Crystal, Space group, Method, E_f [eV atom⁻¹], experiment
LiTi2Si2, Immm, DFT-PBE, -0.54, -
triclinic Hg2P2Se6, "P-1, #2", r2SCAN+rVV10, -0.17, -
tetragonal cesium azide, -, DFT-r2SCAN, -0.19, formation enthalpy -9.915 kJ/mol (thermochemical measurement)
orthorhombic Rb2SnBi2, "Ibam, #72", r2SCAN+rVV10, -0.38, -